First-principles data

orthorhombic Ga<sub>3</sub>Hf<sub>2</sub>Ir<sub>3</sub>Mg<sub>3</sub>Ti (Imm2) by r2SCAN meta-GGA → cell volume per atom 16 A^3/atom
tetragonal AsBSi<sub>2</sub> (I-42d), (100) in-plane biaxial strain of +1% by MACE-MPA-0 (machine-learned potential) → cell volume per atom 16 A^3/atom
rock-salt indium mononitride (Fm-3m) by vdW-DF2 → cell volume per atom 14 A^3/atom; vs expt.: InN (P63mc): volume 15.39 Å³/atom (diffraction)
elpasolite Cs2KInF6 (Fm-3m) by HSE06 hybrid DFT → cell volume per atom 20 A^3/atom